First-principles data

compound; space group; case; measured; functional; result
half-Heusler LuNiBi; -; -0.5% biaxial strain in the (001) plane; -; GGA-PBEsol; lowest optical phonon at the zone centre (negative if imaginary) 131.9 cm⁻¹
C1 Cr4 N4 Ti1; P3m1; -; -; WC; "density of states within about 0.2 eV of the Fermi level 0.727 states/eV per atom; largest spin moment on one atom 0.000 μB"
CdSnO3; Cm; -; CdSnO3 (Pnma): band gap = 3.0 eV (powder); PBE0@PBE; calculated smallest direct gap 2.364 eV
Mg₆GaSn intermetallic; P4/mmm; -; -; DFT-LDA; density of states within about 0.2 eV of the Fermi level 0.384 states/eV per atom